First-principles data

- N5Zr6 in No. 12: phonons alone in r2SCAN, at 300 K mean free path of electrons at 300 K in r2SCAN 4.2 nm
- Ag32RuSe32Sn7 in No. 8: r2SCAN+rVV10 formation energy -0.2 eV per atom
- Li5Mn2Ni3O10 in No. 2: r2SCAN+U largest atomic moment 2.60 μB, magnetisation 0.07 T
- Hg7Te16Tl16W in No. 1: r2SCAN meta-GGA bulk modulus 18 GPa
- Zn3Zr in No. 221, (110) face: r2SCAN meta-GGA surface energy 1.6 J/m²
- Mg4O5V in No. 166: r2SCAN meta-GGA largest atomic moment 2.09 μB, magnetisation 0.00 T, lead of parallel spins over the best other order -368 meV per magnetic atom
- weberite Ca2O7Sb2: the study of doping limits (r2SCAN, against HSE06's band edges) n-type doping limit below the conduction-band bottom -0.55 eV, p-type doping limit above the valence-band top 0.98 eV
- Fe5Ni2 in I4/mmm: r2SCAN meta-GGA largest atomic moment 2.90 μB, magnetisation 2.21 T, size of the spin polarisation at Fermi level 57 %, lead of parallel spins over the best other order 35 meV per magnetic atom
- CuGeInSe4 in No. 82: r2SCAN+rVV10 volume 25 Å³ per atom
- GeO8Ti3 in No. 21: r2SCAN meta-GGA depth of the self-trapped hole's level 1.57 eV, hole self-trapping energy 0.54 eV
- Ca3Zn2Ga in C2/c: r2SCAN meta-GGA volume 26 Å³ per atom
- CuMnO6Sm2 in No. 14: HSE06 hybrid DFT (remark: 4f moments left out) net magnetic moment 0.4 μB per atom
- GeTi2 in No. 194: r2SCAN meta-GGA formation energy -0.6 eV per atom
- MgAgAs-type BiPrPt: r2SCAN+rVV10 shear modulus 42 GPa, Young's modulus 109 GPa
- Co8Ir in No. 139, dilute Nb solute: r2SCAN meta-GGA heat of solution of Nb 0.10 eV, heat of solution of Nb at saturation 2.81 eV, change of volume by one atom of Nb 6.0 Å³
- MgF2 in Pbcn: r2SCAN meta-GGA computed band gap 8.3 eV [experiment: MgF2 (P42/mnm): band gap = 12.4 eV (reflectance)]